Q: What does r²SCAN give for SnAl3 [Pm-3n, no. 223] (lattice parameters set to Zr3Sn values)?
A: The calculated band gap is 0.0 eV.

Q: What does PBEsol give for NbZrHfN3 [P3m1, no. 156] (+2.4% equibiaxial strain in (0001))?
A: The volume is 11 Å³/atom.

Task: estimate the LDA result for an ultrathin sheet of Ge4SSeTe2 (both in-plane lattice constants changed by +2%).
Answer: calculated smallest direct gap 0.602 eV

Q: What does PBEsol give for GaSrSb [R3, no. 146]?
A: The volume is 30 Å³/atom.

Q: What does SevenNet-l3i5 (machine-learned potential) give for KScAg4O4 [I-4m2] (at 10 GPa)?
A: The volume is 14 Å³/atom.

Task: estimate the PBEsol result for HfSn2N4 [Pm] (on the lattice of GeSn2N4).
Answer: mean distance to the nearest neighbour 2.009 Å and mean distance from the Hf site to its 4 nearest neighbours 2.012 Å

Task: estimate the PBEsol result for Si3GeSn2 [Imm2, no. 44] (ε_[010] = +1.5%, uniaxial).
Answer: lattice constant a 4.065 Å, lattice constant b 4.201 Å, lattice constant c 17.54 Å, density 4.372 g/cm³, mean distance to the nearest neighbour 2.473 Å and shortest distance from Si to its first shell of neighbours 2.402 Å

Q: What does PET-OMat-S (machine-learned potential) give for ZnMg3S4 [Pm-3m, no. 221] (lattice parameters set to Mg3ZnSe4 values) (remark: without LO-TO splitting)?
A: The highest zone-center phonon frequency is 215 cm-1.

Q: What does rev-vdW-DF2 give for Ga4Ag4SSe7 [Pm, no. 6] (lattice parameters set to In4Ga4SSe7 values)?
A: The mean distance to the nearest neighbour is 2.438 Å and the mean distance from the Ag site to its 4 nearest neighbours is 2.661 Å.

Task: estimate the CHGNet 0.3.0 (machine-learned potential) result for cubic Laves phase Co2Ta (ε_[001] = +3.6%, uniaxial).
Answer: volume 13 Å³/atom
In experiments on unstrained Co2Ta (Fd-3m), the volume is 12.59 Å³/atom (diffraction).

Q: What does PET-OMat-S (machine-learned potential) give for Al8As7P [Pmm2, no. 25]?
A: The shear modulus (Hill average) is 40.39 GPa, the Young's modulus (Hill average) is 101.4 GPa, the Poisson's ratio (Hill average) is 0.256, the Vickers hardness (empirical estimate) is 6.098 GPa, the longitudinal speed of sound in a polycrystal is 5.969 km/s and the transverse speed of sound in a polycrystal is 3.421 km/s.

Q: What does PBEsol give for HgCdSe2 [P3m1, no. 156]?
A: The bulk modulus is 52 GPa.